Calculated properties

orthorhombic PaZr$_2$(110) (Cmcm, orthorhombic) by r2SCAN+rVV10 => work function Φ 3.48 eV
cubic ErTl$_7$(110) (Fm$\bar{3}$m, cubic) by r2SCAN+rVV10 => work function Φ 3.79 eV
orthorhombic Y$_2$Pt$_3$In$_5$(010) (Cmc2$_1$, orthorhombic) by r²SCAN => work function Φ 4.49 eV
orthorhombic Ir$_3$Ge$_4$(011) (Pnma, orthorhombic) by r²SCAN => work function Φ 4.77 eV
rhombohedral Hf$_2$PSe$_2$(0001) (R$\bar{3}$m, rhombohedral) by r2SCAN+rVV10 => work function Φ 5.26 eV
tetragonal Ti$_4$ZnBi$_2$(411) (I4/mcm, tetragonal) by r2SCAN+rVV10 => work function Φ 3.95 eV
orthorhombic NdGaTe$_2$(010) (Cmcm, orthorhombic) by r2SCAN+rVV10 => work function Φ 4.44 eV
TiNiSb (F-43m), (100) surface by r²SCAN => work function Φ 4.01 eV
Sr2FeIrO6 (P-1), (100) surface by r²SCAN => work function Φ 3.49 eV
tetragonal Th$_5$PSe$_4$(110) (I4/mmm, tetragonal) by r²SCAN => work function Φ 2.65 eV
hexagonal Sc$_3$Si$_5$(10$\bar{1}$0) (P$\bar{6}$2m, hexagonal) by PBEsol => work function Φ 4.08 eV
FeSi2 (Fm-3m), (111) surface by r²SCAN => work function Φ 5.08 eV [expt.: FeSi2 (Cmce): work function 4.7 eV (film, ultraviolet photoelectron spectroscopy)]
tetragonal La$_2$SbTe$_3$(110) (P4/nmm, tetragonal) by r2SCAN+rVV10 => work function Φ 4.03 eV
cubic MgTi$_3$(110) (Pm$\bar{3}$m, cubic) by r²SCAN => work function Φ 3.41 eV
V6O11 (P-1), (103) surface by r2SCAN+rVV10 => work function Φ 5.02 eV
Ba3VO5 (I4/mcm), (100) surface by r2SCAN+U+rVV10 => work function Φ 2.11 eV
Fe13Ge2 (C2/m), (801) surface by r²SCAN => work function Φ 4.69 eV
(11-21)-oriented PrPd3Zn2 surface (P6/mmm, hexagonal) by r²SCAN => work function Φ 3.96 eV
tetragonal MnGaGe(100) (P4/nmm, tetragonal) by r²SCAN => work function Φ 4.21 eV
Sr3Rh2Sn7 (Cmmm), (110) surface by r²SCAN => work function Φ 3.93 eV
Zr3Si (P42/n), (110) surface by PBEsol => work function Φ 3.47 eV
tetragonal Co$_4$Pd$_3$(107) (I4/mmm, tetragonal) by r²SCAN => work function Φ 4.82 eV
monoclinic CoSbSe(100) (P2/m, monoclinic) by r²SCAN => work function Φ 4.75 eV
tetragonal Nb$_3$Ge$_2$(100) (P4/mbm, tetragonal) by r²SCAN => work function Φ 3.88 eV
ScZr2N3 (Immm), (010) surface by r2SCAN+rVV10 => work function Φ 2.00 eV
tetragonal Ir$_2$NbAl(001) (P4/mmm, tetragonal) by r²SCAN => work function Φ 4.41 eV
tetragonal Hf$_2$Al(312) (I4/mcm, tetragonal) by PBEsol => work function Φ 4.08 eV
monoclinic Zr$_3$NiGe$_3$(20$\bar{1}$) (C2/m, monoclinic), nonmagnetic calculation by r²SCAN => work function Φ 3.32 eV
L12 Fe3Ga (Pm-3m), (111) surface by r²SCAN => work function Φ 4.74 eV
orthorhombic Nd$_{11}$Ir$_4$In$_9$(120) (Cmmm, orthorhombic) by r²SCAN => work function Φ 3.10 eV
monoclinic MgNiSi$_2$(100) (P2$_1$/m, monoclinic), nonmagnetic calculation by r²SCAN => work function Φ 4.03 eV
hexagonal WGe$_2$(11$\bar{2}$0) (P6$_2$22, hexagonal) by r²SCAN => work function Φ 4.41 eV